Calculated properties

Task: estimate the MACE-MPA-0 (machine-learned potential) result for Cs2Pt3Se4 [Fmmm, orthorhombic].
Answer: volume 31 A^3/atom

Q: What does LDA give for PdAu3 [I4/mmm, tetragonal]?
A: The volume is 16 A^3/atom.

Q: What does r²SCAN give for Al2BP2As [I-4m2, tetragonal]?
A: The volume is 18 A^3/atom.

Task: estimate the SOGGA result for B20 RuGe [P213, cubic] (-2% uniaxial strain along [001]).
Answer: volume 14 A^3/atom

Q: What does BLYP give for tetragonal SrCuO2?
A: The volume is 14 A^3/atom.

Task: estimate the GGA-PBEsol result for Ra2SrCaBr8 [C2/m] (+2% uniaxial strain along [010]).
Answer: volume 35 A^3/atom

Task: estimate the r²SCAN result for Hf2PbGeO8 [Cmm2].
Answer: volume 12 A^3/atom

Task: estimate the GGA-PBEsol result for LaAg2Si2 [Fmmm, orthorhombic].
Answer: volume 19 A^3/atom
Experiment gives LaAg2Si2 (I4/mmm) a volume of 19.63 Å³/atom (diffraction).

Task: estimate the GAM result for Ra2YMoO6 [Fm-3m, cubic] (-0.75% biaxial strain in the (001) plane).
Answer: volume 16 A^3/atom

Task: estimate the LDA result for fcc Al.
Answer: volume 16 A^3/atom
Experimentally, it has a volume of 16.41 Å³/atom (diffraction).

Q: What does GGA-PBEsol give for 2H-CuAlO2 [P63/mmc, hexagonal] (at 12 GPa)?
A: The volume is 9 A^3/atom.
Experiment gives CuAlO2 (P63/mmc) at ambient pressure a volume of 9.99 Å³/atom (diffraction).

Q: What does PET-OMAD-S (machine-learned potential) give for Hg3S2Te [P63mc, hexagonal]?
A: The volume is 28 A^3/atom.

Task: estimate the HSE result for CdS [I4/m, tetragonal].
Answer: volume 30 A^3/atom
Measurements on CdS (F-43m) find a volume of 24.81 Å³/atom (diffraction).

Task: estimate the GGA-PBEsol result for Cd3SSeTe [Imm2].
Answer: volume 29 A^3/atom

Q: What does GGA-PBEsol give for GaB4As4Sb [I-4]?
A: The volume is 16 A^3/atom.

Q: What does r²SCAN give for BaMg2AsSb [P3m1, trigonal]?
A: The volume is 30 A^3/atom.

Task: estimate the BEEF-vdW result for AlB2-type TaB2.
Answer: volume 9 A^3/atom
Experiment gives it a volume of 8.93 Å³/atom (diffraction).

Q: What does PET-OMAD-S (machine-learned potential) give for Ta2Nb4MoW5 [I4/mmm]?
A: The volume is 16 A^3/atom.

Q: What does PET-MAD-S 1.6 (machine-learned potential) give for BeGePAs [I212121]?
A: The volume is 19 A^3/atom.

Q: What does GGA-PBEsol give for ordered GaP0.8Sb0.2 [Cm, monoclinic]?
A: The volume is 22 A^3/atom.

Task: estimate the GGA-PBEsol result for rock-salt HfN [Fm-3m].
Answer: volume 11 A^3/atom
In experiments on it, the volume is 11.53 Å³/atom (diffraction).

Task: estimate the vdW-DF-C09 result for Na3Cd2Cl7 [I4/mmm, tetragonal].
Answer: volume 26 A^3/atom

Task: estimate the r²SCAN result for Li3AsO4 [I-42m, tetragonal].
Answer: volume 10 A^3/atom

Task: estimate the PET-OMAD-S+D3(BJ) (machine-learned potential) result for CsMgAgS2 [Cmme, orthorhombic].
Answer: volume 24 A^3/atom

Q: What does GGA-PBEsol give for CsNaAu2F8 [Imm2, orthorhombic]?
A: The volume is 17 A^3/atom.

Q: What does HSE give for BaPtGaSn2 [I4mm, tetragonal]?
A: The volume is 25 A^3/atom.

Q: What does HSE06+D3 give for Cl [Cmce, orthorhombic] (at 2 GPa)?
A: The volume is 25 A^3/atom.
As measured, Cl (Cmce) at ambient pressure has a volume of 29.12 Å³/atom (160 K, diffraction).

Task: estimate the GGA-PBEsol result for Ti6Nb2MoNi3 [Cmmm, orthorhombic] (remark: doubtful: it relaxed to a cell whose proportions differ from the given one's by over 8%).
Answer: volume 15 A^3/atom

Q: What does LDA give for bcc Pt?
A: The volume is 15 A^3/atom.
When Pt (Fm-3m) is measured, the volume is 15.09 Å³/atom (diffraction).

Task: estimate the r²SCANh result for TlBiO4 [Cmmm, orthorhombic] (remark: doubtful: the cells may differ in a second way, such as a distortion that only some of them made, so their differences needn't come from the stated change).
Answer: volume 14 A^3/atom

Q: What does r²SCAN give for BaMgAu2Zn [F222]?
A: The volume is 24 A^3/atom.

Task: estimate the r²SCAN+SOC result for ScLa [P-3m1].
Answer: volume 31 A^3/atom